{"compound": "rock salt NaCl", "method": "GW (G0W0 from PBE)", "theoretical Eg^dir [eV]": 8.177, "experimental value": "band gap = 8.75 eV (at an uncertain temperature)"}
{"compound": "Ag6AsPS6", "space_group": "R3", "system": "under uniaxial strain of +1.2% in the [0001] direction", "method": "DFT (r2SCAN)", "theoretical bandgap [eV]": 1.39}